Computed values

We ran PBEsol on the cadmium mercury zinc sulfide CdHgZn3S5 (R3m, no. 160) and found that its conduction-band effective mass is 0.12 m_e. We ran PBEsol on I_S (next to 3 Sn) in titanium tin sulfide TiSn3S8 (R-3m, no. 166) (12.5% I doping) and found that its cell length a is 7.540 Å, its unit-cell edge length c is 17.39 Å, its average nearest-neighbor distance at the 3-coordinate dopant site is 3.017 Å and its lattice volume change on a per-atom basis is 7.309 %. When ZrNI (R-3m) is calculated with PBE+D2, the theoretical bandgap energy is 0.7 eV. We ran MACE-MPA-0+D3(BJ) (machine-learned potential) on a sheet of Bi5SbSeTe8 (Cm) (2 layers) and found that its cleavage energy is 0.5 J/m^2. When the (11-20) facet of ordered AlP0.5As0.5 (P3m1, no. 156) (t_film = 11.9 Å) is calculated with PBEsol (remark: doubtful: it includes the strain energy of another functional's geometry), the surface energy per unit area is 0.8 J/m^2. When potassium chloride is calculated with LDA, the relative permittivity ε_r (electronic contribution, averaged over directions) is 2.422, the directionally averaged long-wavelength refractive index is 1.556 and the signed birefringence (n_ε − n_ω) is 0.000. In experiments on it, the electronic permittivity is 2.17 (rock-salt, 300 K) and the refractive index is 1.48 (293 K). We ran PBE on the (1 0 0) facet of La4N2S3 (Pnnm, no. 58) (t_film = 13.6 Å) and found that its mean nearest-neighbor separation is 2.500 Å, its slab thickness between the outermost nuclei is 13.27 Å and its shortest interatomic distance is 2.249 Å. When Cd4Te3Se (P-43m) is calculated with Stillinger-Weber (force field), the B_0 is 45 GPa. We ran PBEsol on the (1 1 0) facet of zinc-blende copper(I) chloride (F-43m, no. 216) (t_film = 16.9 Å) and found that its theoretical E_g (direct) is 1.371 eV. In the lab, bulk CuCl (F-43m) shows an optical gap of 3.2 eV (Z3 exciton absorption). When the (11-20) facet of HgCdSTe (R3m, no. 160) (t_film = 4.4 Å) is calculated with r2SCAN, the conduction band minimum below the vacuum level is 3.6 eV. When the (0 1 0) facet of Al2GaP2As (Imm2, no. 44) (t_film = 3.9 Å) is calculated with RPBE+D3 (remark: doubtful: it includes the strain energy of another functional's geometry), the surface energy per unit area is 0.8 J/m^2. We ran PBEsol on Va_N[0] in ordered W0.5Mo0.5N (P6_3/mmc, no. 194) (32-atom supercell) and found that its average outward displacement of the defect's nearest neighbors is -0.015 Å and its maximum host-atom displacement Δr_max is 0.072 Å. We ran PET-OMat-S (machine-learned potential) on thortveitite-type indium disilicate and found that its cell volume per atom is 12 Å^3/atom. In the lab, it shows a volume of 11.89 Å³/atom (300 K, diffraction). When Se_Te[0] in a sheet of ordered GaTe0.5Se0.5 (36-atom supercell) is calculated with HSE06 (remark: doubtful), the ionization potential (IP) is 6.0 eV. We ran PBEsol on Be5O4S (R3m) and found that its cell length a is 2.846 Å and its unit-cell edge length c is 34.98 Å. When a neutral Se-on-S antisite in Pt2SSe3 (P3m1) (24-atom cell) is calculated with LDA, the DOS within ~0.4 eV of E_F is 0.255 states/eV per atom. When a sheet of BiSb3Se3Te3 (Cm) (2 layers) is calculated with r2SCAN, the theoretical E_g (direct) is 0.553 eV. When the (0 1 0) facet of ordered WGe0.5Si1.5 (Cmmm, no. 65) (t_film = 4.0 Å) is calculated with r2SCAN+SOC, the DOS within ~0.2 eV of E_F is 0.885 states/eV per atom. When Hf3Ti (Imm2) is calculated with PBEsol (remark: doubtful: it includes the strain energy of another functional's geometry), the ΔH_f is 0.0 eV/atom. When Al4PAsSb2 (R3m, no. 160) is calculated with PBE+D3, the theoretical maximum bandgap in the neighbourhood of the Fermi energy is 0.449 eV and the theoretical HOMO-LUMO energy gap ΔE_HL is 0.449 eV. We ran optB88-vdW on the (1 1 0) facet of intermetallic CoRhAl2 (P4/mmm, no. 123) (t_film = 8.3 Å) and found that its magnetic moment is 0.0 μB per atom. We ran PBEsol on N_O in zirconium oxide Zr3O (P6_322, no. 182) (1 out of 6) and found that its DOS within ~0.4 eV of E_F is 0.712 states/eV per atom. When an atomically thin sheet of ordered As2Se1.5S1.5 is calculated with r2SCAN (remark: doubtful), the ionization potential (IP) is 5.9 eV. We ran PBE0@PBE on an atomically thin sheet of orthorhombic germanium selenide (1-layer slab) and found that its theoretical bandgap energy is 2.2 eV. In the lab, GeSe (Pnma) shows a band gap of 1.26 eV (nanostructure, 4 layers, diffuse reflectance). We ran HSE06@PBE on Zr_Hf[0] in hafnium zirconium tin sulfide Hf2Zr2SnS10 (P-3m1, no. 164) (45-atom supercell) (remark: doubtful) and found that its theoretical maximum bandgap in the neighbourhood of the Fermi energy is 1.692 eV. When As_Se (site 1 of 2) in Ge4SSe2Te (R3m, no. 160) (1 out of 8) is calculated with PBEsol (remark: doubtful: it includes the strain energy of another functional's geometry), the substitution energy is 0.7 eV. When the (0 1 0) facet of niobium vanadium oxide NbVO5 (Cm, no. 8) (t_film = 9.2 Å) is calculated with PBE, the theoretical bandgap energy is 1.6 eV. We ran PBE on Ge_Sn[0] (site 2 of 2) in ordered Sn0.75Ge0.25O2 (Immm, no. 71) (24-atom supercell) and found that its average outward displacement of the defect's nearest neighbors is -0.098 Å and its maximum host-atom displacement Δr_max is 0.112 Å. When the (10-11) facet of trigonal tellurium (P3_121, no. 152) (t_film = 8.4 Å) is calculated with r2SCAN (remark: doubtful: it includes the strain energy of another functional's geometry), the surface energy per unit area is 0.4 J/m^2. We ran PBEsol on the (0 0 1) facet of rutile titanium dioxide (P4_2/mnm, no. 136) (t_film = 8.9 Å) (remark: doubtful: it includes the strain energy of another functional's geometry) and found that its surface energy per unit area is 1.3 J/m^2. Experimentally, TiO2 (rutile, P42/mnm) has a mean surface energy of 2.2 J/m² (anhydrous surface). When Zn_Ni (next to 12 Ni) in intermetallic CuNi7 (Fm-3m, no. 225) (1 out of 28) is calculated with r2SCAN (remark: doubtful: it includes the strain energy of another functional's geometry), the substitution energy is -0.4 eV. When Al2NP (P-4m2, no. 115) is calculated with MACE-MPA-0 (machine-learned potential) (remark: doubtful: it relaxed to a cell whose proportions differ from the given one's by over 8%), the cell volume per atom is 15 Å^3/atom.